WC predicts that A15 V₃Ga (FM state) has a total magnetic moment per atom of 0.24 μB/atom. SevenNet-l3i5 (machine-learned potential) predicts that rhombohedral LaGaO₃ (R3̄c) (R3̄c symmetry prior to optimization) has a mean atomic volume of 12.2 Å³ per atom. Experiment gives it a volume of 11.91 Å³/atom (diffraction). PBEsol gives Al₄PSbAs₂ (I4̄) a unit-cell edge length a of 5.749 Å, a lattice constant c of 11.47 Å, a theoretical density of 3.594 g/cm³, an average nearest-neighbour interatomic distance of 2.446 Å, a shortest As–neighbor distance in the first coordination shell of 2.453 Å and a maximum distance from As to its first-shell neighbors of 2.488 Å. PET-OMAD-S (machine-learned potential) gives a two-dimensional (2D) nanosheet of MoS₂ (uniaxial strain of +0.8% in the sheet plane, transverse to the shortest primitive vector) (remark: without LO-TO splitting) an ω_max(Γ) of 461 cm⁻¹. GFN1-xTB (tight binding) gives WS₂ (P6₃/mmc) (+3% strain along the [112̄0] axis, no transverse cell relaxation) an energy difference ΔE with respect to the unstrained lattice of 9.028 meV/atom and a uniaxial stress (tension positive) of 5.435 GPa. TPSS gives TiNiGe (P4/nmm) an average DOS within approximately ±0.2 eV of the Fermi level of 0.495 states/eV per atom. PBEsol gives CdZnTe₂ (P3m1) (-3% isotropic strain within the (0001) plane) a strain along the (0001) plane normal of 2.040 %. PBEsol predicts that LiCaAgAl (F4̄3m) (5 GPa) has a unit-cell edge length a of 6.562 Å, a theoretical density of 4.276 g/cm³, an average nearest-neighbour interatomic distance of 2.841 Å, a shortest Li–neighbor distance in the first coordination shell of 2.841 Å, a maximum distance from Li to its first-shell neighbors of 2.841 Å and a volumetric change of -8.419 %. r2SCAN+D3(BJ) gives TiSn₃Se₈ (C2/m) ((100)-plane biaxial strain: +2%, cell clamped out of plane) a calculated band gap of 0.00 eV. PET-OMAD-S (machine-learned potential) predicts that galena (PbS) (Fm3̄m) has a longitudinal sound velocity vl (polycrystalline) of 3.349 km s⁻¹, an aggregate shear-wave velocity VS of 1.805 km s⁻¹ and a Debye temperature from elastic wave velocities of 203.2 K. In the lab, PbS (Fm-3m) shows a longitudinal speed of sound of 3460 m/s (NaCl type), a transverse speed of sound of 1910 m/s, or 1.91 km/s (NaCl type) and a Debye temperature of 225 K (cubic NaCl, calorimetric, three-dimensional Debye fit, 50 K to room temperature). MACE-MPA-0+D3(BJ) (machine-learned potential) predicts that GaAl₆P₇ (Cm) has a Debye temperature from elastic wave velocities of 494.8 K. SevenNet-0 (machine-learned potential) predicts that Te (Pm-3m) has a Debye temperature from elastic wave velocities of 105.3 K. Experiment gives Te (P3121) a Debye temperature of 153 K (low temperature limit). AM05 gives CdMgS₂ (R3m) (+0.5% isotropic strain within the (0001) plane) an energy difference ΔE with respect to the unstrained lattice of 0.378 meV/atom and a mean in-plane normal stress in the tension-positive convention of 0.489 GPa. revPBE gives ZnSiSb2 (R3m) an average DOS within approximately ±0.2 eV of the Fermi level of 0.215 states/eV per atom and an avg. Fermi velocity vF of 4.420 10⁵ m/s. rSCAN gives FeSb (Cmcm) (-0.5% isotropic strain within the (001) plane) a total magnetic moment per atom of 0.00 μB/atom. PBE predicts that a two-dimensional (2D) nanosheet of Sb₂Se₂Te has a lowest Γ-point phonon frequency excluding acoustic modes (imaginary reported as negative) of 44.10 cm⁻¹. LDA predicts that Ba₂SrCaTi₄O₁₂ (I4/mmm) has a unit-cell edge length a of 5.493 Å, a lattice constant c of 15.51 Å, a theoretical density of 5.575 g/cm³ and an average nearest-neighbour interatomic distance of 2.087 Å. r²SCAN gives delta-Ni₅Ga₃ (+2% strain along the [001] axis, no transverse cell relaxation) an average DOS within approximately ±0.2 eV of the Fermi level of 0.481 states/eV per atom, an energy difference ΔE with respect to the unstrained lattice of 3.777 meV/atom and a uniaxial stress (tension positive) of 5.096 GPa. PBEsol predicts that SiGe3O8 (C2) (+1% uniaxial strain along [100]) has a mean atomic volume of 14.8 Å³ per atom. LDA gives SiSn (Pmma) (-3% [010] uniaxial strain) a maximum distance from Si to its first-shell neighbors of 2.552 Å and a mean transverse strain ε_trans of 0.765 %. rev-vdW-DF2 gives TaSnPt₂Te₈ (P2/m) a formation energy per atom of -0.22 eV/atom. PBEsol gives MnFe₂Ni₃ (Pmmm) a mean atomic volume of 10.8 Å³ per atom. PET-OMat-S (machine-learned potential) predicts that Hf₃VO₈ (Cmmm) (remark: without LO-TO splitting) has an ω_max(Γ) of 725 cm⁻¹. r²SCAN predicts that NiBi (Fm-3m) (on the lattice of CuBi) has a total magnetic moment per atom of 0.00 μB/atom.